First-principles data

We ran PET-OMAD-S (machine-learned potential) on YPtAlGe [Cmcm] (-3% biaxial strain in the (001) plane) and found that its energy relative to the unstrained cell is 13.26 meV/atom and its mean in-plane stress, positive in tension is -4.045 GPa. When monoclinic C₅H₁₂N₂S [P2₁/c, no. 14] (pressurized to 1 GPa) is calculated with MACE-MPA-0+D3(BJ) (machine-learned potential), the volume is 9.1 Å³/atom. In the lab, C5H12N2S (P21/c) at ambient pressure shows a volume of 9.82 Å³/atom (293 K, diffraction). When Ta8W [I4/mmm] (+5.4% shear strain between [100] and [001]) is calculated with r²SCAN, the density of states within about 0.2 eV of the Fermi level is 1.156 states/eV per atom, the energy relative to the unstrained cell is 12.89 meV/atom and the shear stress is 3.912 GPa. When tetragonal Al3 Cu1 Ru2 [P4/mmm, no. 123] is calculated with SevenNet-l3i5 (machine-learned potential), the elastic constant C44 is 48.01 GPa, the Poisson's ratio (Hill average) is 0.343, the longitudinal speed of sound in a polycrystal is 5.544 km/s, the transverse speed of sound in a polycrystal is 2.711 km/s and the elastic Debye temperature is 380.6 K. We ran PET-OMat-S (machine-learned potential) on trigonal Al2 N2 Ta1 Ti3 [P3̄m1, no. 164] (P3̄m1 chemical order, 17% hetero-pairs) and found that its formation energy is -1.09 eV/atom. We ran SG4 on tetragonal Pt5 Sn2 [P4/mmm, no. 123] (remark: without LO-TO splitting) and found that its highest zone-center phonon is 213 cm-1. When A15 Fe [Pm-3n] is calculated with GGA-PBEsol, the elastic constant C44 is 61.12 GPa, the largest spin moment on one atom is 2.131 μB, the Poisson's ratio (Hill average) is 0.321, the longitudinal speed of sound in a polycrystal is 6.450 km/s, the transverse speed of sound in a polycrystal is 3.314 km/s and the elastic Debye temperature is 498.0 K. Experimentally, Fe (Im-3m) has a Poisson's ratio of 0.279 (polycrystal). Experimentally, Fe (bcc, Im-3m) has a longitudinal speed of sound of 5912 m/s (polycrystal). Experimentally, Fe (phase not stated) has a transverse speed of sound of 3240 m/s (Armco iron (commercially pure)). Experimentally, Fe (α, Im-3m) has a Debye temperature of 467 K (bulk). Experimentally, Fe (γ (fcc), Fm-3m) has an ordered moment of 0.7 μB (for Fe, approximate, metastable γ-Fe at low temperature). When triclinic Br1 Cd2 Cl3 O4 Pb4 [P1, no. 1] (-0.75% biaxial strain parallel to (010)) is calculated with r2SCAN+rVV10+SOC, the electron effective mass is 0.50 m_e. When trigonal C8 Nb3 Si5 [P3m1, no. 156] is calculated with r²SCAN, the lattice constant a is 3.182 Å, the lattice constant c is 21.60 Å, the density is 4.517 g/cm³, the mean distance to the nearest neighbour is 1.937 Å, the shortest distance from Si to its first shell of neighbours is 1.878 Å and the longest distance from Si to its first shell of neighbours is 1.956 Å. When orthorhombic Si2 Ta1 [Pnma, no. 62] is calculated with r²SCAN, the density of states within about 0.4 eV of the Fermi level is 0.374 states/eV per atom. When tetragonal zircon BiVO₄ [I4₁/amd, no. 141] (+0.8% biaxial strain parallel to (100)) is calculated with MACE-MPA-0 (machine-learned potential), the energy relative to the unstrained cell is 1.514 meV/atom and the mean in-plane stress, positive in tension is 2.006 GPa. We ran HSEsol on Ga3AsSb2 [Cm] and found that its density of states within about 0.2 eV of the Fermi level is 0.318 states/eV per atom. We ran SevenNet-l3i5 (machine-learned potential) on monoclinic Mg3 Nb2 Se8 [C2/m, no. 12] and found that its bulk modulus is 42 GPa. When CaPdMn [Imma] is calculated with HISS (remark: not the ground state), the theoretical band gap is 0.00 eV. We ran r²SCAN on monoclinic Co6 Ni1 Pd1 [Pm, no. 6] (Pm chemical order, 67% hetero-pairs) and found that its volume is 11.3 Å³/atom. We ran GGA-PBEsol on Fe6GaGe [P4/mmm] (+3% biaxial strain in the (001) plane, other dimensions held) and found that its mean distance to the nearest neighbour is 2.578 Å, its shortest distance from Fe to its first shell of neighbours is 2.576 Å and its longest distance from Fe to its first shell of neighbours is 2.617 Å. We ran r2SCAN-L on cubic Ni7 Ta1 [Fm3̄m, no. 225] (ε_[110] = +3%, uniaxial) and found that its density of states within about 0.2 eV of the Fermi level is 1.037 states/eV per atom, its spin polarisation near the Fermi level is -53.33 % and its largest spin moment on one atom is 0.798 μB. We ran r2SCAN+rVV10 on tetragonal In1 Ni2 Sn3 [P4₂/mcm, no. 132] and found that its theoretical band gap is 0.00 eV. When Cu2CdO4 [I41/a] (+3% biaxial strain in the (001) plane, other dimensions held) is calculated with WC, the theoretical band gap is 0.20 eV. When W3Ru2 [R-3m] is calculated with HSE, the density of states within about 0.2 eV of the Fermi level is 0.538 states/eV per atom. We ran r²SCAN on MnFe3Pd3Ni [Pmm2] (+0.8% biaxial strain in the (001) plane) and found that its spin polarisation near the Fermi level is -56.81 %, its largest spin moment on one atom is 3.902 μB, its energy relative to the unstrained cell is 1.625 meV/atom and its mean in-plane stress, positive in tension is 2.458 GPa. When orthorhombic S1 Se3 Zn4 [Amm2, no. 38] (ε_[010] = -1.5%, uniaxial) is calculated with r²SCAN, the longest distance from S to its first shell of neighbours is 2.377 Å and the mean transverse strain is 0.423 %. When rhombohedral Ag1 Au1 O2 [R3̄m, no. 166] is calculated with HSE, the theoretical band gap is 0.00 eV. We ran r²SCAN on tetragonal Co1 Cr1 Pd6 [P4/mmm, no. 123] (remark: not the ground state) and found that its magnetic moment is 0.81 μB/atom.